First-principles data

crystal; space group; case; functional; remark; result; lab value
tetragonal Zr4CuAl; P4/mmm; -; revTPSS; -; density of states within about 0.2 eV of the Fermi level 0.839 states/eV per atom; -
B2 IrAl; Pm-3m; under uniaxial strain of +2% in the [110] direction; HSE06 hybrid DFT; -; "density of states within about 0.2 eV of the Fermi level 0.162 states/eV per atom; mean Fermi velocity 6.277 10⁵ m/s"; -
WCo7; Fm-3m; -; GGA-PBEsol; -; "density of states within about 0.2 eV of the Fermi level 1.059 states/eV per atom; spin polarisation near the Fermi level -47.32 %; largest spin moment on one atom 1.814 μB"; -
monoclinic Ag2Cu3CoSn2; Pm; -; MS1; -; density of states within about 0.2 eV of the Fermi level 0.473 states/eV per atom; -
orthorhombic TiTe3Se; Ama2; using the HfTe3Se cell parameters; MS2; -; density of states within about 0.2 eV of the Fermi level 0.225 states/eV per atom; -
hexagonal SrTaB4; P6/mmm; -; SOGGA; -; density of states within about 0.2 eV of the Fermi level 0.268 states/eV per atom; -
tetragonal V7Cr; I4/mmm; -; r2SCAN+rVV10; -; density of states within about 0.2 eV of the Fermi level 1.516 states/eV per atom; -
tetragonal Hf4CuAl; P4/mmm; -; AM05; -; density of states within about 0.2 eV of the Fermi level 0.780 states/eV per atom; -
tetragonal Cd4SSe2Te; P4/mmm; under 4.5 GPa pressure; HSE06 hybrid DFT; -; density of states within about 0.2 eV of the Fermi level 0.059 states/eV per atom; -
tetragonal NpRh2Si2; I4/mmm; -; GGA-PBEsol; -; "density of states within about 0.2 eV of the Fermi level 1.903 states/eV per atom; spin polarisation near the Fermi level 73.05 %; largest spin moment on one atom 3.426 μB"; -
tetragonal SmMn2Ga2; I4/mmm; -; r2SCAN meta-GGA; not the ground state; "density of states within about 0.2 eV of the Fermi level 1.495 states/eV per atom; spin polarisation near the Fermi level 50.17 %; largest spin moment on one atom 5.233 μB"; -
monoclinic Y2Fe2CGe2; C2/m; -; r2SCAN meta-GGA; -; density of states within about 0.2 eV of the Fermi level 0.494 states/eV per atom; -
rhombohedral VGaO2; R-3m; -; r2SCAN+rVV10; -; "density of states within about 0.2 eV of the Fermi level 0.649 states/eV per atom; mean Fermi velocity 3.045 10⁵ m/s"; -
tetragonal MnFe2Pt2Pd5; P4/mmm; -; r2SCAN meta-GGA; -; "density of states within about 0.2 eV of the Fermi level 0.703 states/eV per atom; spin polarisation near the Fermi level -40.11 %; largest spin moment on one atom 4.080 μB"; -
tetragonal BaIrPb; P4/nmm; under 8 GPa pressure; r2SCAN meta-GGA; -; density of states within about 0.2 eV of the Fermi level 0.679 states/eV per atom; -
cubic Te; Pm-3m; under 1.5 GPa pressure; PBEsol+D3(BJ); -; "density of states within about 0.2 eV of the Fermi level 0.499 states/eV per atom; mean Fermi velocity 17.00 10⁵ m/s"; -
tetragonal RuPtAl2; P4/mmm; -; HSE12s; -; density of states within about 0.2 eV of the Fermi level 0.112 states/eV per atom; -
HfTa2VC3; R3m; +1% biaxial strain in the (0001) plane; r2SCAN meta-GGA; -; "density of states within about 0.2 eV of the Fermi level 0.690 states/eV per atom; energy relative to the unstrained cell 2.965 meV/atom; mean in-plane stress, positive in tension 4.041 GPa"; -
rhombohedral Ni; R-3m; -; WC; -; "density of states within about 0.2 eV of the Fermi level 1.760 states/eV per atom; mean Fermi velocity 2.213 10⁵ m/s; spin polarisation near the Fermi level -81.04 %; largest spin moment on one atom 0.689 μB"; Ni (Fm-3m): ordered moment = 0.6 μB (for Ni, reduced to saturation at 0 K)
Ta3Cu5; P4/mmm; -; optB88-vdW; -; density of states within about 0.2 eV of the Fermi level 0.801 states/eV per atom; -
tetragonal Zr5MnRh4; P4/mmm; using the Ti5MnRh4 cell parameters; HSE06 hybrid DFT; -; density of states within about 0.2 eV of the Fermi level 0.464 states/eV per atom; -
orthorhombic PtSn4; Ccce; -; HSE12; -; density of states within about 0.2 eV of the Fermi level 0.210 states/eV per atom; -
hexagonal Hf3Rh2CoAl3; P-62m; -; GGA-PBEsol; -; density of states within about 0.2 eV of the Fermi level 0.697 states/eV per atom; -
orthorhombic Ta3W2Si3; Imm2; -; r2SCAN meta-GGA; -; density of states within about 0.2 eV of the Fermi level 0.388 states/eV per atom; -
tetragonal MgAu5P; P4/mmm; -; r2SCAN meta-GGA; -; density of states within about 0.2 eV of the Fermi level 0.322 states/eV per atom; -
orthorhombic LuFeGe2; Cmcm; -; r2SCAN+rVV10; -; density of states within about 0.2 eV of the Fermi level 0.754 states/eV per atom; -
MgNbCu2; Fm-3m; -; HSE06 hybrid DFT; -; "density of states within about 0.2 eV of the Fermi level 0.432 states/eV per atom; mean Fermi velocity 5.416 10⁵ m/s; shear modulus (Hill average) 59.99 GPa; Young's modulus (Hill average) 155.3 GPa; elastic constant C11 172.0 GPa; elastic constant C12 103.0 GPa"; -
tetragonal CoCuAl2; I4/mmm; -; TASK; -; density of states within about 0.2 eV of the Fermi level 0.442 states/eV per atom; -
Ti2TlN; R3m; -; GGA-PBEsol; -; "density of states within about 0.2 eV of the Fermi level 0.556 states/eV per atom; mean Fermi velocity 2.618 10⁵ m/s"; -
cubic NbV4Rh; F-43m; -; optPBE-vdW; -; density of states within about 0.2 eV of the Fermi level 1.334 states/eV per atom; -
tetragonal Ta4N5; I4/m; under uniaxial strain of -4.5% in the [100] direction; LAK; -; density of states within about 0.2 eV of the Fermi level 0.147 states/eV per atom; -
tetragonal Zr4NbC4; I4/m; -; LDA (VWN); -; density of states within about 0.2 eV of the Fermi level 0.474 states/eV per atom; -